beta-tin-type indium antimonide ((001) biaxial strain, ε∥ = +1%, ε⊥ = 0) was studied in r²SCAN+rVV10, where its density of states within about 0.2 eV of the Fermi energy equals 0.394 states/eV per atom and its average Fermi velocity equals 12.46 10⁵ m/s. Within DFT (PBEsol), BaCaRuO4 (I4mm) (-2% biaxial strain in the (001) plane) is found to have a density of states within about 0.2 eV of the Fermi energy of 0.445 states/eV per atom, a strain energy Es of 12.72 meV per atom and a direction-averaged in-plane stress σip (positive for tension) of -7.924 GPa. Within DFT-LDA, a two-dimensional crystal of ZrSnS2Se2 (-1.2% in-plane biaxial strain) is found to have a density of states within about 0.2 eV of the Fermi energy of 0.164 states/eV per atom. GaVCGe (P3m1) (at 1.5 GPa) was studied in DFT (PBEsol), where its density of states within about 0.2 eV of the Fermi energy equals 0.617 states/eV per atom, its degree of spin polarisation around EF equals -20.44 % and its maximum local spin moment equals 1.344 μB. GeGa2Te4 (I-4m2) was studied in LAK, where its density of states within about 0.2 eV of the Fermi energy equals 0.484 states/eV per atom. CoAgAl2 (P4/mmm) (-1% (001) biaxial strain) was studied in r2SCAN meta-GGA, where its density of states within about 0.2 eV of the Fermi energy equals 0.238 states/eV per atom, its average Fermi velocity equals 8.188 10⁵ m/s, its degree of spin polarisation around EF equals 24.47 % and its maximum local spin moment equals 0.672 μB. YPt2Ga2 (I4/mmm) (-3% biaxial strain in the (110) plane) was studied in optB88-vdW, where its density of states within about 0.2 eV of the Fermi energy equals 0.496 states/eV per atom. Within DFT (PBEsol), RuSi2 (Fm-3m) is found to have a density of states within about 0.2 eV of the Fermi energy of 0.774 states/eV per atom. Within DFT-LDA, A15 trivanadium silicide (-0.5% (111) biaxial strain) is found to have a density of states within about 0.2 eV of the Fermi energy of 1.543 states/eV per atom. Within DFT (PBEsol), V2SnPbH2 (Pmm2) is found to have a density of states within about 0.2 eV of the Fermi energy of 0.902 states/eV per atom, a degree of spin polarisation around EF of 31.64 % and a maximum local spin moment of 0.944 μB. Within DFT (PBEsol), LuCoMnSi2 (I-4m2) is found to have a density of states within about 0.2 eV of the Fermi energy of 0.936 states/eV per atom, a degree of spin polarisation around EF of -56.33 % and a maximum local spin moment of 1.124 μB. Within r²SCAN+D3(BJ), CdZn (P-6m2) is found to have a density of states within about 0.2 eV of the Fermi energy of 0.246 states/eV per atom and an average Fermi velocity of 12.74 10⁵ m/s. Within r2SCAN meta-GGA, HfNi4Sn (F-43m) is found to have a density of states within about 0.2 eV of the Fermi energy of 0.809 states/eV per atom. La2FeTiO6 (P4/mmm) (at 1.5 GPa) was studied in DFT (PBE), where its density of states within about 0.2 eV of the Fermi energy equals 0.282 states/eV per atom, its degree of spin polarisation around EF equals -66.65 % and its maximum local spin moment equals 2.973 μB. Within PBE+SOC, WGeSi (I4mm) ((100) biaxial strain, ε∥ = +2.25%, ε⊥ = 0) is found to have a density of states within about 0.2 eV of the Fermi energy of 0.212 states/eV per atom and an average Fermi velocity of 4.401 10⁵ m/s. Within PBE+rVV10L, WMoN2 (P-3m1) (+2.4% (0001) biaxial strain) is found to have a density of states within about 0.2 eV of the Fermi energy of 0.459 states/eV per atom, an average Fermi velocity of 6.950 10⁵ m/s, a strain energy Es of 22.95 meV per atom and a direction-averaged in-plane stress σip (positive for tension) of 14.56 GPa. Cu2CdSnO4 (P-3m1) (pressurized to 16 GPa) was studied in PBEsol+D3(BJ), where its density of states within about 0.2 eV of the Fermi energy equals 0.471 states/eV per atom and its maximum local spin moment equals 0.000 μB. Pd (Fm-3m) was studied in r2SCAN meta-GGA, where its density of states within about 0.2 eV of the Fermi energy equals 2.136 states/eV per atom and its average Fermi velocity equals 2.833 10⁵ m/s. NbW6 (C2/m) (+3% (001) biaxial strain) was studied in LAK, where its density of states within about 0.2 eV of the Fermi energy equals 0.326 states/eV per atom. Ti3VSi3Ge (Pm) was studied in DFT (PBE), where its density of states within about 0.2 eV of the Fermi energy equals 0.627 states/eV per atom. Co3Ag (P-6m2) was studied in DFT-LDA, where its density of states within about 0.2 eV of the Fermi energy equals 0.958 states/eV per atom, its average Fermi velocity equals 2.892 10⁵ m/s, its degree of spin polarisation around EF equals -62.18 % and its maximum local spin moment equals 1.596 μB. MnCo3 (P4/mmm) (-2% (001) biaxial strain) was studied in r²SCAN+rVV10, where its density of states within about 0.2 eV of the Fermi energy equals 0.702 states/eV per atom, its average Fermi velocity equals 3.118 10⁵ m/s, its degree of spin polarisation around EF equals -62.46 % and its maximum local spin moment equals 3.294 μB. Experiment gives unstrained Co0.75Mn0.25 (alloy, Fm-3m) an ordered moment of 0.6 μB (for Co, average moment). Within DFT-LDA, rhenium tetraboride (ReB4) (Immm) (+1.5% (010) biaxial strain) is found to have a density of states within about 0.2 eV of the Fermi energy of 0.217 states/eV per atom. YAg4In (F-43m) ((001) biaxial strain, ε∥ = -1.5%, ε⊥ = 0) was studied in vdW-DF (remark: doubtful), where its density of states within about 0.2 eV of the Fermi energy equals 0.072 states/eV per atom. LiZnH2 (P4/mmm) was studied in r2SCAN meta-GGA, where its density of states within about 0.2 eV of the Fermi energy equals 0.145 states/eV per atom. Within DFT (PBE), ZrNiH2 (Cmmm) is found to have a density of states within about 0.2 eV of the Fermi energy of 0.450 states/eV per atom. In2NP (R-3m) was studied in DFT (PBEsol), where its density of states within about 0.2 eV of the Fermi energy equals 0.282 states/eV per atom and its average Fermi velocity equals 7.010 10⁵ m/s. Within AM05, Ti3Mo2Cu5 (P3m1) (at 15 GPa) is found to have a density of states within about 0.2 eV of the Fermi energy of 0.889 states/eV per atom. Within rev-vdW-DF2, WBiI (P-6m2) is found to have a density of states within about 0.2 eV of the Fermi energy of 0.975 states/eV per atom. Within DFT (PBEsol), FeCoNi (I4mm) is found to have a density of states within about 0.2 eV of the Fermi energy of 1.143 states/eV per atom, an average Fermi velocity of 2.561 10⁵ m/s, a degree of spin polarisation around EF of -68.25 % and a maximum local spin moment of 2.564 μB. ScNbS4 (P2/m) was studied in r2SCAN meta-GGA, where its density of states within about 0.2 eV of the Fermi energy equals 0.089 states/eV per atom. YTe3 (Cmcm) (+3% shear strain between [010] and [001]) was studied in vdW-DF-C09, where its density of states within about 0.2 eV of the Fermi energy equals 0.242 states/eV per atom.